Computed values

compound; space group; system; method; remark; result; observed
Sc5 Si3; P63/mcm; -; DFT (r2SCAN); -; energy of cohesion 5.07 eV/atom; -
Ba2 O11 Te2 V2; P21/m; -; DFT (r2SCAN); -; theoretical E_g 3.55 eV; -
perovskite YTiO3; Pnma; -; r²SCAN0; -; formation energy from the elements -3.69 eV/atom; -
α-VIr; Cmmm; -; DFT (r2SCAN); -; formation energy from the elements -0.61 eV/atom; -
Li2 Mo2 O11 Se2; Pmn21; -; r²SCANh; -; formation energy from the elements -1.70 eV/atom; -
L12 Cu3Au; Pm-3m; -; AM05; -; "effective isotropic shear modulus μ 57.9 GPa; isotropic modulus of elasticity E 156 GPa; Poisson's ratio (polycrystalline average) 0.346; elastic constant C11 214 GPa; elastic constant C12 147 GPa; elastic constant C13 147 GPa"; "C11 = 190.7 GPa (single crystal), C12 = 138.3 GPa (fcc, single crystal, ordered); Cu3Au (fcc, Fm-3m): Young's modulus = 114.74 GPa (polycrystal)"
L21 Rh2MnSn; -; -; DFT (r2SCAN); -; local spin moment on Mn 4.02 Bohr magnetons; -
defect chalcopyrite mercury selenogallate; -; -; r²SCANh; -; theoretical E_g 1.94 eV; band gap = 2.08 eV (experimental column of Table 2)
europium(III) phosphate; P21/c; -; DFT (PBE); -; "effective isotropic shear modulus μ 47.2 GPa; isotropic modulus of elasticity E 121 GPa; Poisson's ratio (polycrystalline average) 0.283; elastic constant C11 199 GPa; elastic constant C12 53.7 GPa; elastic constant C13 62.3 GPa"; shear modulus = 63 GPa (monazite), Young's modulus = 162 GPa (monazite)
B2 Co3 Y1; P6/mmm; -; RPBE; -; formation energy from the elements -0.45 eV/atom; -
CdSb; Pbca; -; B3LYP; -; "a 6.759 Å; b 8.433 Å; c-axis length 8.821 Å"; a = 6.47 Å (300 K, on the paper's own axes)
Eu1 Ge1 K2 Se5; P21/c; -; revPBE; it relaxed far from the starting structure; volume 31.9 Å³/atom; volume = 29.22 Å³/atom (167 K, diffraction)
Ag8 Ge1 S6; Pna21; geometry: r2SCAN; DD-RSH-CAM with spin-orbit coupling; -; theoretical direct band gap 1.75 eV; band gap = 1.39 eV (single crystal, photocurrent quantum yield spectra)
As2 La1 Pd2; I4/mmm; -; r²SCAN0; -; "a 4.332 Å; c-axis length 10.254 Å"; -
zinc-blende cadmium(II) selenide; -; -; r²SCANh; -; theoretical direct band gap 1.56 eV; band gap = 1.67 eV (zincblende)
elpasolite caesium sodium bismuth chloride; -; -; HSEsol; -; theoretical direct band gap 4.79 eV; -
Nb4AlC3 MAX phase; -; -; PBE0; -; bulk modulus 239 GPa; -
haydeeite (Cu3Mg(OH)6Cl2); -; -; vdW-DF3-opt2; -; net spin moment 0.17 μB per atom; -
disodium peroxide; P-62m; -; hybrid DFT (HSE06); -; theoretical E_g 3.99 eV; -
TlTaS3; Pnma; -; DFT (r2SCAN); -; theoretical E_g 0.73 eV; optical gap = 0.78 eV (at an unstated temperature)
zinc-blende CuCl; F-43m; -; DFT (PBEsol); -; ε(0) 7.9; static permittivity = 7.9 (300 K)
Na2CdSnS4; C2; -; PBE+D3; -; theoretical E_g 1.91 eV; -
NGO; Pnma; -; PBE0; 4f levels left out; theoretical direct band gap 6.42 eV; smallest direct gap = 6.29 eV (generalized ellipsometry)
B2 caesium chloride; -; -; r²SCAN+rVV10; -; "effective isotropic shear modulus μ 12.9 GPa; isotropic modulus of elasticity E 32.2 GPa; Poisson's ratio (polycrystalline average) 0.247; elastic constant C11 40.5 GPa; elastic constant C12 11.6 GPa; elastic constant C13 11.6 GPa"; shear modulus = 9.91 GPa (CsCl structure, polycrystal, 298 K, Voigt-Reuss-Hill average of single-crystal constants, from single-crystal elastic constants), Young's modulus = 25.17 GPa (CsCl structure, polycrystal, 298 K, Voigt-Reuss-Hill average of single-crystal constants, from single-crystal elastic constants), Poisson's ratio = 0.27 (cubic, polycrystal, 293 K), C11 = 37 GPa (CsCl type, 298 K), C12 = 9.2 GPa (CsCl structure, single crystal, 298 K, adiabatic, ultrasonic)